Computed values

Formula	Space group	experiment	Functional	Result
Ni2K2F9	P3m1	-	r2SCAN+U	average volume per atom 14.1 Å³ per atom
Mn7Br13	P3	-	r2SCAN+U+rVV10	average volume per atom 27.0 Å³ per atom
Na3AuNb2O4	R-3m	-	r²SCAN	magnetic moment 0.00 Bohr magnetons per atom
Sb2O3	Pnma	Sb2O3 (Fd-3m): volume = 17.34 Å³/atom (diffraction)	GGA-PBE	average volume per atom 15.7 Å³ per atom
InPd9	P4/mmm	-	GGA-PBE	calculated density 11.30 g/cc; decomposition energy ΔEd (compound minus competing phases) 13 meV/atom; cohesive energy 3.75 eV/atom; DOS(EF) 1.60 per eV per atom
AlRhVHf	F-43m	-	GGA-PBE	calculated density 9.29 g/cc; decomposition energy ΔEd (compound minus competing phases) 67 meV/atom; cohesive energy 5.80 eV/atom
TlRbF2	R-3m	-	r²SCAN	average volume per atom 22.0 Å³ per atom
alpha-MoTe2	-	MoTe2 (P21/m): formation enthalpy = -84 kJ/mol (powder, 298.15 K, quoted from O'Hare and Hope)	r2SCAN+rVV10	ΔEf -0.30 eV/atom
PuBa2NaO6	P21/c	-	r²SCAN	average volume per atom 15.7 Å³ per atom
Ru2EuSb2	I4/mmm	-	r²SCAN	ΔEf -0.52 eV/atom
TiK3S4	P3	-	r2SCAN+rVV10	calculated density 2.14 g/cc; cohesive energy 3.90 eV/atom
CdCa2Na	Fm-3m	-	r²SCAN	magnetic moment 0.15 Bohr magnetons per atom
ZrHfO2S2	R-3m	-	r2SCAN+rVV10	average volume per atom 16.6 Å³ per atom
CsCrO2	I-42d	-	r2SCAN+U	calculated density 4.96 g/cc; decomposition energy ΔEd (compound minus competing phases) 165 meV/atom; DOS(EF) 0.13 per eV per atom
NiCoB2	Pmc21	-	r²SCAN	calculated density 7.42 g/cc; decomposition energy ΔEd (compound minus competing phases) 13 meV/atom; cohesive energy 5.69 eV/atom; DOS(EF) 0.29 per eV per atom
BaY2ThO6	P-3m1	-	r²SCAN	calculated density 6.93 g/cc; decomposition energy ΔEd (compound minus competing phases) 96 meV/atom; cohesive energy 6.98 eV/atom